| formula | symmetry | method | remark | result | measured |
|---|---|---|---|---|---|
| FeCuSb | P4/nmm | r2SCAN | - | E_f 0.04 eV/atom | - |
| TiHfMg2O6 | R3 | r2SCANh | - | calculated bandgap 5.25 eV | - |
| AuNa2Sb | Cmcm | r2SCAN | - | V/N 25.8 Å^3/atom | volume 25.62 Å³/atom (diffraction) |
| Mn5O8H4Br2 | Cm | PBE | - | V/N 14.5 Å^3/atom | - |
| Nb3S7 | P-6 | r2SCAN | the magnetic order is undecided | total magnetic moment per atom 0.00 μB per atom | - |
| Mg5Co2O8 | Immm | r2SCAN+U | - | V/N 9.7 Å^3/atom | - |
| rhombohedral MnHgO3 | - | HSE06 | - | HSE06 band gap reduction on ferromagnetic spin alignment 0.19 eV; HSE06 band gap in the ferromagnetic state 0.93 eV | - |
| Fe2YDyO6 | Pmc2_1 | r2SCAN+U | 4f moments left out | largest site-resolved magnetic moment 3.94 μB; magnetization 0.00 T; magnetic energy difference ΔE = E_other − EFM (lowest-energy other order) -206 meV per magnetic atom | - |